Computed values

* tetragonal Ru5Pt4 [I4/mmm, No. 139], (110) surface plane, thickness t = 11.5 Å: OFR2 vacuum work function 5.17 eV
* Pb2CdTe3 [P-3m1], (11-20) surface, 11.1 Å film: r²SCAN+rVV10 specific surface energy 0.46 J m⁻²
* anti-Ruddlesden–Popper Ca4As2O [I4/mmm, No. 139]: DFT (PBEsol) CBM effective mass 0.26 m_0
* TaRuP [Pnma], Fe substituting for Ru, 1 in 8: OFR2 (remark: doubtful: it includes the strain energy of another functional's geometry) substitutional energy 0.02 eV
* trigonal Ga3PSb2 [P3m1, No. 156], Ge_{Ga} (next to 1 P and 3 Sb), x_Ge = 16.7%: DFT-LDA density of electronic states g(E) within roughly 0.4 eV on either side of the Fermi level 0.230 states/eV per atom
* wurtz-stannite MgCu2SiSe4, B_{Si}, 1-in-4 replacement: r²SCAN+rVV10 substitutional energy 1.26 eV
* monoclinic RuAsP [P2/m, No. 10], Sn_{As}, 1-in-8 replacement: r2SCAN meta-GGA substitutional energy 1.83 eV
* trigonal K2BaMnV2O8 [P-3m1, No. 164]: r²SCAN+rVV10 largest local magnetic moment (spin contribution) 4.290 μB
* triclinic V2Ni8AlGa [P-1, No. 2]: optB88-vdW (remark: doubtful: it includes the strain energy of another functional's geometry) ΔEf -0.29 eV atom⁻¹
* monoclinic Ga2SeTe2 [Cm, No. 8]: PET-OMat-S (machine-learned potential) V/N 31.2 A^3/atom
* orthorhombic ordered Cs0.5Rb0.5C [Pnma, No. 62], neutral v_{Cs}, supercell size: 32 atoms, reference: pure elements: HSE06 hybrid DFT (remark: doubtful: it includes the strain energy of another functional's geometry) E_form 3.29 eV
* monoclinic Mg6Pt5Au [P2/m, No. 10], Sn_{Mg} (next to 2 Au, 4 Mg and 6 Pt), 1-in-12 replacement: r²SCAN+SOC (remark: doubtful: it includes the strain energy of another functional's geometry) substitutional energy 1.14 eV
* tetragonal CaRu2C2 [I4/mmm, No. 139], (100) surface plane, thickness t = 5.7 Å: PET-OMat-S (machine-learned potential) specific surface energy 1.25 J m⁻²
* trigonal PtNiAl3 [P3m1, No. 156], neutral v_{Al} (site 6 of 9), supercell size: 45 atoms, reference: pure elements: r²SCAN+rVV10 E_form 2.96 eV
* tetragonal TaAl [I41/amd, No. 141]: DFT (PBEsol) density of electronic states g(E) within roughly 0.4 eV on either side of the Fermi level 0.588 states/eV per atom
* rhombohedral Y8CGe3Te4 [R-3m, No. 166], neutral v_{Te} (site 2 of 2), simulation box of 32 atoms: r2SCAN meta-GGA (remark: doubtful: the moment doesn't fit the electron count, so bands are partly filled on this k-mesh) total spin magnetic moment of the cell 0.985 μB, largest local magnetic moment (spin contribution) 0.031 μB
* WRh2 [Pnma], (010) surface, 4.3 Å film: r2SCAN meta-GGA vacuum work function 4.96 eV
* CsLaIn2I6 [R3], Cd substituting for In (site 1 of 2), 25% Cd: r2SCAN meta-GGA a 8.678 Å, c-axis length 22.75 Å, mean dopant-site bond length (CN = 6) 3.305 Å, relative change in mean atomic volume -4.197 %
* orthorhombic La2Sb [Pnma, No. 62]: r2SCAN meta-GGA V/N 32.4 A^3/atom; vs expt.: La2Sb (I4/mmm): volume = 32.32 Å³/atom (diffraction)
* rhombohedral Mg2IrCuO6 [R3, No. 146], Cd_{Cu}, 1-in-4 replacement: HSE06 hybrid DFT (remark: doubtful: the cell isn't fully relaxed) density of electronic states g(E) within roughly 0.4 eV on either side of the Fermi level 0.294 states/eV per atom
* tetragonal LaScIn [P4/nmm, No. 129], Cd_{In}, 1-in-8 replacement: r²SCAN+D3(BJ)-ATM density of electronic states g(E) within roughly 0.4 eV on either side of the Fermi level 1.122 states/eV per atom
* tetragonal Ba3NiO5 [I4/mcm, No. 140]: DFT (PBEsol) density of electronic states g(E) within roughly 0.4 eV on either side of the Fermi level 0.626 states/eV per atom, spin polarisation near the Fermi level -23.06 %, largest local magnetic moment (spin contribution) 1.851 μB
* monoclinic FeMn2Pd2Ni3 [P2/m, No. 10]: optB86b-vdW (remark: not the ground state; doubtful: it includes the strain energy of another functional's geometry) ΔEf 0.03 eV atom⁻¹
* HfNi2B2 [I4/mmm], (100) surface, 8.5 Å film: HSEsol computed bandgap 0.00 eV
* FeCo5Al6 [Cmmm], (010) surface, 6.0 Å film: DFT (PBEsol) specific surface energy 2.55 J m⁻²
* half-Heusler YbPtSb, (110) surface plane, thickness t = 4.6 Å: r2SCAN meta-GGA (remark: doubtful) specific surface energy 0.95 J m⁻²
* monoclinic Cu2ZnSiS3Te [Cm, No. 8], (010) surface plane, thickness t = 11.3 Å: WC valence band maximum below the vacuum level 5.48 eV
* orthorhombic NbPt2 [Immm, No. 71], Cd_{Pt}, 1-in-18 replacement: optB88-vdW density of electronic states g(E) within roughly 0.4 eV on either side of the Fermi level 0.565 states/eV per atom
* tetragonal strontium hydride fluoride [P4/nmm, No. 129], (100) surface plane, thickness t = 14.3 Å: r2SCAN meta-GGA specific surface energy 0.58 J m⁻²
* trigonal Sn3Br2I4 [P-3m1, No. 164], neutral v_{I} (site 2 of 2), simulation box of 36 atoms: DFT (PBEsol) (remark: doubtful: the moment doesn't fit the electron count, so bands are partly filled on this k-mesh) total spin magnetic moment of the cell 0.778 μB, largest local magnetic moment (spin contribution) 0.239 μB
* cubic ZrIr2Zn [Fm-3m, No. 225], (110) surface plane, thickness t = 8.9 Å: DFT (PBEsol) vacuum work function 4.43 eV
* trigonal CoAuSn2 [P-3m1, No. 164], Ru_{Co}, 1-in-9 replacement: HSE06 hybrid DFT substitutional energy -0.48 eV